Simulation summary

CdIrAl2 [Cmcm, #63] by vdW-DF-C09 (remark: doubtful: it includes the strain energy of another functional's geometry) → ΔEf -0.38 eV/atom
NaSr3Sb2H [Immm, #71] by LDA (remark: doubtful: it includes the strain energy of another functional's geometry) → ΔEf -1.02 eV/atom
Ta2Au [Fmmm, #69] by r²SCAN+D3(BJ)-ATM+SOC → ΔEf -0.13 eV/atom
Ta2Ni2GeSi [Pmc21, #26] by BEEF-vdW (remark: doubtful: it includes the strain energy of another functional's geometry) → ΔEf -0.52 eV/atom
AlB2N2P [I-4m2] by optB88-vdW → ΔEf -0.75 eV/atom
Nb2In5 [P4/mbm, #127] by PBEsol → ΔEf -0.08 eV/atom
ZrNb2CN2 [P-3m1, #164] by optB88-vdW (remark: doubtful: it includes the strain energy of another functional's geometry) → ΔEf -1.27 eV/atom
In5NP2As2 [Cm, #8] by SevenNet-l3i5 (machine-learned potential) → ΔEf -0.10 eV/atom
K3Mg2ZnAs3O12 [C2, #5] by r2SCAN → ΔEf -2.00 eV/atom
L12 AuCu3 [Pm-3m, #221] by PBEsol → ΔEf -0.05 eV/atom [lab value: formation enthalpy = -29 kJ/mol (320 K)]
LaRhNiP2 [P4/nmm, #129] by HSE06 (remark: doubtful: it includes the strain energy of another functional's geometry) → ΔEf -1.22 eV/atom
LaRuCo2 [R3m, #160] by r²SCAN+rVV10 (remark: doubtful: it includes the strain energy of another functional's geometry) → ΔEf 0.02 eV/atom
Ti8Al2C3N3 [P3m1, #156] by PBEsol → ΔEf -1.25 eV/atom
MgZrPdAg [F-43m, #216] by r²SCAN+SOC → ΔEf -0.40 eV/atom
In4Ga2SbP5 [C2/m, #12] by r²SCAN+D4+SOC (remark: doubtful: it includes the strain energy of another functional's geometry) → ΔEf -0.04 eV/atom
MgRhPdZn [F-43m] by PBEsol → ΔEf -0.55 eV/atom
Sn3Bi6SbAs2 [C2/m, #12] by MACE-MPA-0 (machine-learned potential) → ΔEf 0.07 eV/atom
ordered IrIn0.2Ga0.8 [P4/mmm, #123] by BEEF-vdW (remark: doubtful: it includes the strain energy of another functional's geometry) → ΔEf -0.31 eV/atom
Hf3Pd4Si4 [Immm] by PET-MAD-S 1.6 (machine-learned potential) → ΔEf -0.85 eV/atom
K3RbCu2Au2Cl4Br8 [P-4m2] by r2SCAN → ΔEf -1.17 eV/atom
Pb2CdI6 [P-31m, #162], nanosheet, 1-layer by PET-OMAD-S+D3(BJ) (machine-learned potential) → ΔEf -0.79 eV/atom
Nb3VO8 [Pm, #6] by HSE06 (remark: doubtful: it includes the strain energy of another functional's geometry) → ΔEf -2.58 eV/atom
LiTlZnSe2 [C2/m, #12] by SG4 (remark: doubtful: it includes the strain energy of another functional's geometry) → ΔEf -0.67 eV/atom
W2RuIr4Cu [P3m1] by r2SCAN → ΔEf -0.08 eV/atom
ordered GaP0.4Sb0.6 [Imm2, #44] by HSE06 → ΔEf -0.31 eV/atom
CaZn2Al2 [P4/nmm, #129] by LDA (remark: doubtful: it includes the strain energy of another functional's geometry) → ΔEf -0.29 eV/atom
Cu7Au [P-6m2, #187] by PET-MAD-S 1.6 (machine-learned potential) → ΔEf 0.01 eV/atom
Sr2PtZn [P21/m] by HSE06 (remark: doubtful: it includes the strain energy of another functional's geometry) → ΔEf -0.61 eV/atom
Bi2Si2O7 [C2/m, #12] by BEEF-vdW → ΔEf -2.16 eV/atom
RbTiSe2 [C2/c, #15] by HSE06 → ΔEf -1.41 eV/atom
Ta3Pd [Cmmm] by r²SCAN+SOC → ΔEf -0.15 eV/atom
IrSnSe [P21/c, #14] by optB86b-vdW (remark: doubtful: it includes the strain energy of another functional's geometry) → ΔEf -0.42 eV/atom